Simulation summary

At the DFT-LDA level, TaMo3N4 [R-3m] shows a volume of 10.0 Å³ per atom.
According to GGA-PBEsol, AgInCuSn [Pm] (+2.4% biaxial strain in the (001) plane) (remark: doubtful) has a lattice strain perpendicular to the (001) planes of -3.256 %.
According to GGA-PBEsol, cubic VZr3O8 [Pm-3m] (at 4 GPa) has a volume of 10.2 Å³ per atom.
According to GGA-PBE, rhombohedral GeSb7 [R3m] (remark: doubtful) has a D(E) averaged from about 0.2 eV below to about 0.2 eV above E_F of 0.318 states/eV per atom.
At the CHGNet 0.3.0+D3(BJ) (machine-learned potential) level, monoclinic AlInS3 [Cm] (-3% uniaxial strain along [010]) shows a total energy per atom referenced to zero strain of 3.268 meV/atom and a σ_uniaxial (tensile > 0) of -1.997 GPa.
According to GGA-PBEsol, rhombohedral HfSi5N8 [R-3m] (on the lattice of GeSi5N8) has a calculated band gap of 1.70 eV.
According to GGA-PBEsol, tetragonal MoZrN2 [P4/mmm] has a lowest Γ-point phonon frequency excluding acoustic modes (imaginary reported as negative) of -112.7 cm-1.
According to GGA-PBE, vaterite CaCO3 (Ama2 model) (+2% biaxial strain in the (001) plane) (remark: doubtful) has a CBM effective mass of 1.07 mₑ.
According to DFT-LDA, hexagonal BN (-0.75% uniaxial strain along [0001]) has a total energy per atom referenced to zero strain of 0.065 meV/atom and a σ_uniaxial (tensile > 0) of -0.342 GPa.
At the GGA-PBE level, trigonal AlIn2P2As [P3m1] shows a second-order elastic constant C13 of 32.69 GPa, a second-order elastic constant C33 of 122.8 GPa, a second-order elastic constant C44 of 29.21 GPa, a Poisson's ratio ν_H in the Hill approximation of 0.271, a Vickers hardness (empirical model) of 5.004 GPa and a speed of sound (longitudinal, polycrystalline) of 4.981 km/s.
According to PET-OMAD-S (machine-learned potential), tetragonal MoTa3 [P4/mmm] (-2.25% biaxial strain in the (001) plane, other dimensions held) has a lowest Γ-point phonon frequency excluding acoustic modes (imaginary reported as negative) of 118.3 cm-1.
At the DFT-LDA level, Ni [Fm-3m] shows a D(E) averaged from about 0.2 eV below to about 0.2 eV above E_F of 1.589 states/eV per atom, an average Fermi velocity of 2.997 10⁵ m/s, a spin polarisation in the vicinity of the Fermi level of -79.73 % and a highest spin magnetic moment among all atomic sites of 0.642 Bohr magnetons. Experimentally, Ni (Fm-3m) has an ordered moment of 0.6 μB (fcc, for Ni, 0 K, neutron diffraction).
According to CHGNet 0.3.0 (machine-learned potential), tetragonal NbN [I41md] has a second-order elastic constant C44 of 61.68 GPa, a Poisson's ratio ν_H in the Hill approximation of 0.416, a speed of sound (longitudinal, polycrystalline) of 8.258 km/s, a transverse acoustic velocity v_T in polycrystalline form of 3.130 km/s and a Debye temperature from elastic constants of 474.3 K. When NbN (hexagonal epsilon-NbN, P63/mmc) is measured, the Poisson's ratio is 0.272 (ceramic, 300 K, ultrasonic interferometry), the longitudinal speed of sound is 8.77 km/s (ceramic, 300 K, ultrasonic interferometry), the transverse speed of sound is 4.91 km/s (ceramic, 300 K, ultrasonic interferometry) and the Debye temperature is 738 K (ceramic, 300 K, from elastic constants, ultrasonic interferometry).
At the AM05 level, NiAl2 [P-3m1] (+1.5% biaxial strain in the (0001) plane) (remark: doubtful) shows an average Fermi velocity of 5.774 10⁵ m/s.
At the GGA-PBEsol level, rhombohedral ordered CdS0.2Te0.8 [R3m] (-0.8% uniaxial strain along [11-20]) (remark: doubtful: the gap is so narrow that the bands may be inverted) shows a CBM effective mass of 0.05 mₑ.
According to PBE+D3(BJ), cubic LaTe2 [Pa-3] has a volume of 37.9 Å³ per atom. Experiment gives LaTe2 (P4/nmm) a volume of 31.74 Å³/atom (diffraction).